DFT results

Formula, Symmetry, Functional, Remark, Volume [Å³ per atom], observed
MoCl4, P-31m, rev-vdW-DF2, has imaginary modes; open d shells are described poorly without a U, 23.3, -
Ru1 Zn3, "I4/mmm, #139", rev-vdW-DF2, -, 13.7, "volume 13.80 Å³/atom (293 K, diffraction)"
Rh2 Si1, "Pnma, #62", rev-vdW-DF2, -, 13.3, -
D022 NbAl3, I4/mmm, rev-vdW-DF2, -, 15.9, -
D8m V5Si3, -, rev-vdW-DF2, -, 12.9, volume 13.21 Å³/atom (diffraction)
triclinic WO3, P-1, rev-vdW-DF2, has imaginary modes, 13.4, volume 13.19 Å³/atom (diffraction)
hcp Sc, "P6_3/mmc, #194", rev-vdW-DF2, -, 23.9, volume 24.97 Å³/atom (diffraction)
B3 V2, "Cmcm, #63", rev-vdW-DF2, -, 8.3, volume 8.41 Å³/atom (diffraction)